DFT results

crystal, symmetry, system, theory, volume per atom [Å³ per atom], expt.
CoPt3Cu4, C2/m, -, SevenNet-l3i5 (machine-learned potential), 13, -
chalcopyrite AgInSe2, I-42d, +0.8% uniaxial strain along [001], r2SCAN, 28, unstrained AgInSe2 (I-42d): volume = 27.00 Å³/atom (diffraction)
1T-MoS2, -, at 1 GPa, rev-vdW-DF2, 17, MoS2 (R3m) at ambient pressure: volume = 17.68 Å³/atom (diffraction)
RhCo3, P-6m2, -, PBEsol, 11, -
Y4Ir3Au, P4/mmm, at 3 GPa, PET-OMat-S (machine-learned potential), 20, -
BaAl2ZrO6, P4/mmm, at 5 GPa, PBEsol, 10, -
CaCuBi, P4/nmm, -, OFR2, 24, -
Sc2Si4O11, P-1, -, rev-vdW-DF2, 15, -